First-principles data

Q: What does SevenNet-0 (machine-learned potential) give for lithium hexafluoroaurate (R-3, No. 148) (under biaxial strain of -1.6% in the (0001) plane) (remark: without LO-TO splitting)?
A: The highest Γ-point phonon frequency is 572 cm⁻¹.

Task: estimate the MACE-MPA-0 (machine-learned potential) result for ZrSn3S8 (R-3m, No. 166) (remark: without LO-TO splitting).
Answer: highest Γ-point phonon frequency 319 cm⁻¹

Task: estimate the rVV10 result for WMoO6 (Pm, No. 6) (+2.4% strain applied along the [010] axis) (remark: without LO-TO splitting).
Answer: highest Γ-point phonon frequency 999 cm⁻¹

Task: estimate the DFT-LDA result for indium fluoride (Pm-3m, No. 221) (remark: doubtful; without LO-TO splitting).
Answer: highest Γ-point phonon frequency 573 cm⁻¹

Task: estimate the SCAN result for full-Heusler Li2NaSb (remark: doubtful; without LO-TO splitting).
Answer: highest Γ-point phonon frequency 307 cm⁻¹

Task: estimate the DFT (PBEsol) result for Na3Cl2Br (P-6m2, No. 187) (under biaxial strain of +3% in the (0001) plane) (remark: without LO-TO splitting).
Answer: highest Γ-point phonon frequency 230 cm⁻¹

Task: estimate the MACE-MPA-0 (machine-learned potential) result for La2CoNbS6 (P4/mmm) (remark: without LO-TO splitting).
Answer: highest Γ-point phonon frequency 393 cm⁻¹

Task: estimate the MACE-MPA-0 (machine-learned potential) result for KLaZrRuO6 (F-43m, No. 216) (remark: without LO-TO splitting).
Answer: highest Γ-point phonon frequency 772 cm⁻¹

Q: What does PET-OMat-S+D3(BJ) (machine-learned potential) give for trigonal selenium (P3221, No. 154) ((10-10) biaxial strain, ε∥ = +1.6%, ε⊥ = 0) (remark: without LO-TO splitting)?
A: The highest Γ-point phonon frequency is 205 cm⁻¹.
As measured, unstrained Se (trigonal, P3121) has a highest zone-centre phonon of 237 cm⁻¹ (A1 mode, Raman scattering).

Q: What does WC give for cubic perovskite cesium strontium fluoride (remark: without LO-TO splitting)?
A: The highest Γ-point phonon frequency is 369 cm⁻¹.

Q: What does DFT (PBEsol) give for MgAgZn2 (Fm-3m, No. 225) (P = 8 GPa) (remark: without LO-TO splitting)?
A: The highest Γ-point phonon frequency is 281 cm⁻¹.

Q: What does Tersoff (force field) give for zinc-blende SiGe (F-43m) (+1.5% biaxial strain in the (001) plane) (remark: without LO-TO splitting)?
A: The highest Γ-point phonon frequency is 444 cm⁻¹.
When Si0.5Ge0.5 (diamond-type random alloy, Fd-3m) is measured, the highest zone-centre phonon is 490 cm⁻¹ (film, 300 K, Raman scattering).

Q: What does SevenNet-l3i5 (machine-learned potential) give for Ca4PTaS8 (C2/m, No. 12) (remark: without LO-TO splitting)?
A: The highest Γ-point phonon frequency is 379 cm⁻¹.

Q: What does PBE+rVV10L give for a sheet of MoSSe (remark: without LO-TO splitting)?
A: The highest Γ-point phonon frequency is 431 cm⁻¹.

Q: What does DFT (PBE) give for a two-dimensional (2D) nanosheet of niobium diselenide (remark: without LO-TO splitting)?
A: The highest Γ-point phonon frequency is 285 cm⁻¹.

Task: estimate the DFT (PBE) result for scandium nitride (F-43m, No. 216) (keeping the GaN lattice) (remark: without LO-TO splitting).
Answer: highest Γ-point phonon frequency 662 cm⁻¹
Experimentally, ScN (Fm-3m) has a highest zone-centre phonon of 340.7 cm⁻¹ (film, spectroscopic ellipsometry).

Q: What does MACE-MPA-0 (machine-learned potential) give for KBiPb2O6 (I-42m, No. 121) (remark: without LO-TO splitting)?
A: The highest Γ-point phonon frequency is 601 cm⁻¹.

Q: What does DFT (PBEsol) give for TaNbSb2 (Imm2, No. 44) (remark: without LO-TO splitting)?
A: The highest Γ-point phonon frequency is 238 cm⁻¹.

Q: What does MACE-MPA-0 (machine-learned potential) give for KBaSnNbO6 (F-43m, No. 216) (remark: without LO-TO splitting)?
A: The highest Γ-point phonon frequency is 757 cm⁻¹.

Q: What does PET-OMat-S (machine-learned potential) give for Cd2SSe (P-4m2, No. 115) (+2% strain applied along the [100] axis) (remark: without LO-TO splitting)?
A: The highest Γ-point phonon frequency is 231 cm⁻¹.

Q: What does PET-OMAD-S (machine-learned potential) give for tausonite (strontium titanate) (+0.8% strain applied along the [111] axis) (remark: without LO-TO splitting)?
A: The highest Γ-point phonon frequency is 521 cm⁻¹.
Experimentally, unstrained SrTiO3 (cubic perovskite, Pm-3m) has a highest zone-centre phonon of 546.1 cm⁻¹ (single crystal, 300 K, FTIR reflectivity).

Q: What does PET-OMAD-S (machine-learned potential) give for InAlBi2 (R-3m, No. 166) (remark: without LO-TO splitting)?
A: The highest Γ-point phonon frequency is 182 cm⁻¹.

Q: What does DFT (r2SCAN) give for Cd2ZnSSe2 (I-4m2, No. 119) (remark: without LO-TO splitting)?
A: The highest Γ-point phonon frequency is 272 cm⁻¹.

Q: What does PBE+D3(BJ) give for SnZrS4 (P-3m1, No. 164) (remark: without LO-TO splitting)?
A: The highest Γ-point phonon frequency is 354 cm⁻¹.

Q: What does vdW-DF-cx give for InGaSe2 (R3m) (remark: without LO-TO splitting)?
A: The highest Γ-point phonon frequency is 268 cm⁻¹.

Q: What does DFT (r2SCAN) give for SrAu2 (P6/mmm, No. 191) (under biaxial strain of -1.5% in the (0001) plane) (remark: without LO-TO splitting)?
A: The highest Γ-point phonon frequency is 134 cm⁻¹.

Q: What does DFT (PBE) give for LiAg2Pb (Fm-3m, No. 225) (remark: without LO-TO splitting)?
A: The highest Γ-point phonon frequency is 233 cm⁻¹.

Q: What does MACE-MPA-0 (machine-learned potential) give for CuIn2SnO6 (P-6m2, No. 187) (remark: without LO-TO splitting)?
A: The highest Γ-point phonon frequency is 590 cm⁻¹.

Q: What does MACE-MPA-0 (machine-learned potential) give for Cu3Co3Ni4 (P4mm) (remark: without LO-TO splitting)?
A: The highest Γ-point phonon frequency is 255 cm⁻¹.

Task: estimate the DFT (PBEsol) result for diindium pentatelluride (I4/m, No. 87) (remark: without LO-TO splitting).
Answer: highest Γ-point phonon frequency 187 cm⁻¹

Task: estimate the MACE-MPA-0 (machine-learned potential) result for YLaSi2O7 (C2) (remark: without LO-TO splitting).
Answer: highest Γ-point phonon frequency 982 cm⁻¹

Task: estimate the DFT (PBEsol) result for NaCl-type strontium telluride (under biaxial strain of +0.8% in the (001) plane) (remark: without LO-TO splitting).
Answer: highest Γ-point phonon frequency 126 cm⁻¹